Simulation summary

TaGeSi (I4mm) was studied in SCAN (remark: doubtful: it includes the strain energy of another functional's geometry), where its enthalpy of formation equals -0.24 eV atom⁻¹.
TlAlTe₂ (I4/mcm) was studied in PBEsol, where its hole effective mass m_h* harmonically averaged over directions equals 0.368 m₀, its G_VRH equals 16.93 GPa, its Young's modulus E in the Hill approximation equals 42.44 GPa, its single-crystal elastic constant C11 equals 42.17 GPa and its single-crystal elastic constant C12 equals 18.78 GPa.
Within PBEsol, alumotantite (aluminum tantalate) (+1% biaxial (010) strain at constant perpendicular cell length) is found to have a nearest-neighbor distance averaged over all atoms of 1.906 Å, a shortest Ta nearest-neighbour distance of 1.928 Å and a maximum first-shell Ta–neighbour separation r_max of 2.082 Å.
Within PET-OMAD-S (machine-learned potential), Li₃PS₂Se₂ (P4̄2₁m) (ordered Cmm2 structure with 29% unlike-atom pairs) is found to have a bulk modulus B_0 of 26 GPa.
4H-SiC (P63mc) (+1.5% biaxial strain in the (0001) plane, other dimensions held) was studied in r2SCAN, where its energy relative to the unstrained structure equals 8.756 meV/atom and its mean biaxial stress (tension positive) equals 8.826 GPa.
TiTa (P4/mmm) was studied in PET-OMat-S (machine-learned potential), where its atomic volume equals 18.0 Å3/atom.
HfZr₂CN₂ (P3̄m1) was studied in MACE-MPA-0 (machine-learned potential), where its min. optical phonon freq. at Γ (imag. as negative) equals 94.81 cm^-1.
Within PET-MAD-S 1.6 (machine-learned potential), TiNb₅N₆ (P6̄m2) is found to have a min. optical phonon freq. at Γ (imag. as negative) of 84.32 cm^-1.
Within RPBE, Mn2SbAs (P-6m2) is found to have a density of electronic states g(E) within roughly 0.2 eV on either side of the Fermi level of 0.602 states/eV per atom, an average Fermi velocity of 4.149 10⁵ m/s, a spin polarisation near the Fermi level of -1.84 % and a largest atomic spin magnetic moment of 3.326 μB.
InGa₃Al₂P₆ (Cm) was studied in r2SCAN, where its computed E_g^dir equals 1.719 eV.
Experiment gives NbH2 (Fm-3m) a volume of 7.92 Å³/atom (diffraction). δ-niobium dihydride was studied in PBEsol, where its atomic volume equals 7.7 Å3/atom.
Within PBEsol, beta-lithium gallate (-1% axial strain in the [010] direction) is found to have a maximum first-shell O–neighbour separation r_max of 1.980 Å and a mean transverse strain ε_trans of 0.291 %.
Within LDA, CaMgPt₆O₈ (Pm3̄) is found to have a computed energy gap of 0.00 eV.
Within PBE, HfSnO₄ (Cmmm) is found to have an enthalpy of formation of -2.54 eV atom⁻¹.
Experimentally, CdCl2 (R-3m) has a formation enthalpy of -389 kJ/mol, or -1.344 eV/atom (298 K). Within PET-MAD-S 1.6+D3(BJ) (machine-learned potential), cadmium chloride (Fm3̄m) is found to have an enthalpy of formation of -1.21 eV atom⁻¹.
Experiment gives unstrained BaCl2 (Pnma) a density of 3.9 g/cm³ (298 K). Experiment gives unstrained BaCl2 (hexagonal, P-62m) a = 8.113, c = 4.675 Å. Fe2P-type barium chloride (-1% axial strain in the [112̄0] direction) was studied in PBEsol, where its lattice constant a equals 7.982 Å, its c-axis length equals 4.596 Å, its D_calc equals 4.120 g/cc, its nearest-neighbor distance averaged over all atoms equals 3.098 Å, its shortest Ba nearest-neighbour distance equals 3.002 Å and its maximum first-shell Ba–neighbour separation r_max equals 3.337 Å.
Within PBEsol, B₂Te₅ (I4/m) is found to have a hole effective mass m_h* harmonically averaged over directions of 0.294 m₀, a G_VRH of 25.15 GPa, a Young's modulus E in the Hill approximation of 57.92 GPa, a single-crystal elastic constant C11 of 60.67 GPa and a single-crystal elastic constant C12 of -4.74 GPa.
PtAsCu₆ (Fm3̄m) (lattice fixed to that of PdPtCu₆) was studied in vdW-DF-cx, where its D(E_F) equals 0.349 states/eV per atom.
Ca2Mg4PBi3 (Cm) was studied in LDA (remark: doubtful), where its min. optical phonon freq. at Γ (imag. as negative) equals -103.0 cm^-1.
Within HSE06@PBE, germanium difluoride (Pnma) (+1.5% axial strain in the [010] direction) is found to have a computed energy gap of 5.27 eV.
YGaN₂ (P3m1) (under biaxial strain of -2.4% in the (0001) plane) was studied in PBE (remark: doubtful: it includes the strain energy of another functional's geometry), where its energy relative to the unstrained structure equals 17.76 meV/atom.
Hf4Sn2SiGeO16 (P-4m2) (-0.8% uniaxial strain along [110]) was studied in PBE, where its computed energy gap equals 3.42 eV.
When unstrained AlN (P63mc) is measured, the volume is 10.43 Å³/atom (diffraction). aluminum nitride (F4̄3m) (+0.8% axial strain in the [111] direction) was studied in MEAM (force field), where its atomic volume equals 10.4 Å3/atom.
Within PET-OMat-S (machine-learned potential), Fe₄WTeO₁₂ (Cmmm) is found to have a min. optical phonon freq. at Γ (imag. as negative) of 57.94 cm^-1.